Calculated properties

Task: estimate the MACE-MPA-0 (machine-learned potential) result for rhombohedral TaIrRuAl in R3m.
Answer: volume 14.8 Å³ per atom

Task: estimate the SevenNet-l3i5 (machine-learned potential) result for tetragonal K5AgO2S in P4/mmm (using the K5AuO2S cell parameters).
Answer: lowest optical phonon at the zone centre (negative if imaginary) 27.91 cm⁻¹

Q: What does r2SCAN give for MgAg2TiSe4 in I-4 (remark: without LO-TO splitting)?
A: The top optical phonon is 322 cm⁻¹.

Task: estimate the r2SCAN result for cubic Ba3AlO in Pm-3m (using the Ca3AlO cell parameters).
Answer: mean distance to the nearest neighbour 2.611 Å and mean distance from the Ba site to its 2 nearest neighbours 2.412 Å

Q: What does r2SCAN give for trigonal LiSrZnF6 in P312 (+1.5% biaxial strain parallel to (0001))?
A: The lattice constant a is 5.210 Å, the lattice constant c is 5.153 Å, the density is 3.755 g/cm³, the mean distance to the nearest neighbour is 2.005 Å, the shortest distance from Li to its first shell of neighbours is 2.013 Å and the longest distance from Li to its first shell of neighbours is 2.013 Å.

Task: estimate the PBEsol result for tetragonal ordered TaZrGe0.5Si0.5 in P4mm (using the Ta2V2GeSi cell parameters).
Answer: lowest optical phonon at the zone centre (negative if imaginary) 94.38 cm⁻¹

Q: What does PBEsol give for tetragonal ordered Ba0.5Sr0.5SnN2 in I-4?
A: The bulk modulus is 88 GPa.

Task: estimate the vdW-DF3-opt1 result for TlAsSe2 in R3m (remark: doubtful: the gap is so narrow that the bands may be inverted).
Answer: mean electron mass 0.11 electron masses

Task: estimate the PET-OMAD-S (machine-learned potential) result for Ta3NbAsSb3 in Cm.
Answer: energy of formation -0.20 eV per atom

Q: What does LAK give for cubic Sr4O3 in P-43m?
A: The volume is 27.1 Å³ per atom.

Task: estimate the PBEsol result for orthorhombic LaAg2In2 in Fmmm.
Answer: lattice constant a 6.593 Å, lattice constant b 6.581 Å, lattice constant c 11.02 Å, density 8.121 g/cm³, mean distance to the nearest neighbour 2.883 Å and mean distance from In to its 5 nearest neighbours 2.715 Å

Task: estimate the HISS+SOC result for Mg2ZnGa5 in Cmmm.
Answer: volume 17.7 Å³ per atom

Task: estimate the PBEsol result for monoclinic ordered MgS0.25Te0.75 in Cm (-2% biaxial strain parallel to (001)).
Answer: energy relative to the unstrained cell 3.574 meV/atom and mean in-plane stress, positive in tension -0.955 GPa

Task: estimate the HSE06 result for trigonal ordered Ba0.5Sr0.5AlGaO4 in P-3 (+1% biaxial strain parallel to (0001)).
Answer: computed smallest direct gap 5.309 eV

Q: What does PBEsol give for rhombohedral ordered Ge2.5Si1.5C in R3m?
A: The lattice constant a is 3.625 Å, the lattice constant c is 45.62 Å, the density is 4.524 g/cm³ and the mean distance to the nearest neighbour is 2.156 Å.

Task: estimate the MS0 result for tetragonal Sc3ZrSn2 in P-4m2.
Answer: volume 23.7 Å³ per atom

Task: estimate the AM05 result for trigonal RbAgTiF6 in P312 (using the KAgTiF6 cell parameters).
Answer: computed smallest direct gap 2.508 eV

Task: estimate the r2SCAN result for tetragonal Cs2ZnF5 in P4/mmm (-1% biaxial strain parallel to (001)) (remark: without LO-TO splitting).
Answer: top optical phonon 477 cm⁻¹

Task: estimate the LDA result for tetragonal Mn2Ni3Cu in P4/mmm (remark: doubtful: it includes the strain energy of another functional's geometry).
Answer: energy of formation 0.00 eV per atom

Task: estimate the GW (G0W0 from HSE06) result for triclinic Ag4S3O3 in P1 ((100) biaxial strain, ε∥ = +2%, ε⊥ = 0) (remark: doubtful).
Answer: computed smallest direct gap 1.000 eV

Q: What does PBEsol give for tetragonal Cd3Pd in I4/mmm?
A: The density of states within about 0.2 eV of the Fermi level is 0.306 states/eV per atom, the mean Fermi velocity is 10.12 10⁵ m/s, the Drude plasma energy (mean over directions) is 7.431 eV, the Drude plasma energy (in the basal plane) is 7.896 eV, the Drude plasma energy (along c) is 6.401 eV and the resistivity times mean free path, ρλ (mean over directions) is 10.16 10⁻¹⁶ Ω m².

Task: estimate the WC result for orthorhombic Ti2PtNiSi2 in Pmn2_1 (remark: doubtful: the average over energy may be far from the value at the Fermi level itself, and can even change the other way).
Answer: density of states within about 0.4 eV of the Fermi level 0.489 states/eV per atom

Q: What does PBEsol give for orthorhombic NbMo2Si6 in C222 (+1% biaxial strain parallel to (001))?
A: The lowest optical phonon at the zone centre (negative if imaginary) is 175.5 cm⁻¹.

Task: estimate the PET-OMat-S (machine-learned potential) result for Hf3ZrS2Se4Te2 in Cm (remark: doubtful: it includes the strain energy of another functional's geometry).
Answer: energy of mixing from Zr2SSe2Te and Hf2SSe2Te in the Pm structure 1.086 meV/atom

Task: estimate the HSE12 result for orthorhombic SrMgGe in Pnma.
Answer: computed band gap 0.55 eV

Task: estimate the SCAN+rVV10 result for monoclinic ordered In0.5Al0.25Ga0.25S0.5Se0.5 in Pm.
Answer: mean electron mass 0.20 electron masses

Task: estimate the LDA result for trigonal CaAg2S2 in P-3m1.
Answer: computed smallest direct gap 0.693 eV

Q: What does PBEsol give for monoclinic ordered CdSiP1.5Sb0.5 in C2 (using the Cd2Si2P3As cell parameters) (remark: without LO-TO splitting)?
A: The top optical phonon is 503 cm⁻¹.

Q: What does r2SCAN give for rhombohedral SrCu2Ga in R-3m?
A: The energy of formation is -0.28 eV per atom.

Task: estimate the HSE06 result for tetragonal CuGaS2 in P-4m2 (using the CuGaSe2 cell parameters) (remark: without LO-TO splitting).
Answer: top optical phonon 292 cm⁻¹
In experiments on unstrained CuGaS2 (chalcopyrite, I-42d), the highest zone-centre phonon is 372 cm⁻¹ (Raman spectroscopy).

Task: estimate the SevenNet-0 (machine-learned potential) result for hcp Au in P6_3/mmc (remark: without LO-TO splitting).
Answer: top optical phonon 110 cm⁻¹

Q: What does HSE06 give for tetragonal ordered GeS0.5Se0.5 in I4_1/amd?
A: The energy of formation is -0.12 eV per atom.